When RbNpVCl6 (P-31c) is calculated with r2SCAN+U+rVV10, the formation energy is -2.1 eV per atom.
When LaNi2Al3 (Cmcm) is calculated with r²SCAN, the formation energy is -0.7 eV per atom.
We ran r²SCAN on trigonal MoY2Ba3O9 (#164) and found that its formation energy is -3.2 eV per atom.
We ran r2SCAN+rVV10 on PaHTeI (R3m) and found that its formation energy is -1.0 eV per atom.
We ran r²SCAN on BaSi (Pnma) and found that its formation energy is -0.5 eV per atom. In experiments on BaSi (Cmcm), the formation enthalpy is -100 kJ/mol (give or take 0.03, by Knudsen effusion).
When Zr2PtGa2 (C2/m) is calculated with r²SCAN, the formation energy is -0.9 eV per atom.
We ran r2SCAN+U on Tl3Zn2NiF9 (P-3m1) and found that its formation energy is -2.3 eV per atom.
When monoclinic CoTlF4 (#15) is calculated with r2SCAN+U, the formation energy is -2.1 eV per atom.
When hexagonal Ni13Er3B2 (#191) is calculated with r²SCAN, the formation energy is -0.4 eV per atom.
We ran r²SCAN on cubic AuGd (#221) and found that its formation energy is -0.8 eV per atom.
We ran r²SCAN on tetragonal Sn2AlIn (#123) and found that its formation energy is 0.2 eV per atom.
We ran r2SCAN+rVV10 on orthorhombic Co3Fr2S4 (#72) and found that its formation energy is -0.8 eV per atom.